Calculated properties

Compound  Symmetry  System  Functional  Remark  net magnetization [μB/atom]  measured
PdPtNi2  Pmmm  -  DFT (PBEsol)  -  0.5  -
inverse Heusler NiFe2Si  -  pressurized to 20 GPa  DFT (PBEsol)  -  1.0  NiFe2Si (inverse Heusler, Hg2CuTi type, F-43m) at ambient pressure: saturation moment per atom 1.025 μB (SQUID magnetometry)
Ni6Pt3Fe2Mn  Pmm2  -  LAK  -  1.3  -
PdRhMn2  P4/mmm  -  DFT (PBE)  not the ground state  2.2  -
CrAg2Li3F8  R-3m  -  DFT (r2SCAN)  -  0.2  -
CuNi6Co  P4/mmm  -  DFT (PBE)  -  0.6  -
Mn3SSe2  C2/m  -  DFT (LDA)  -  0.0  -
PrN (praseodymium nitride)  Fm-3m  +0.5% (001) biaxial strain  DFT (r2SCAN)  -  1.0  -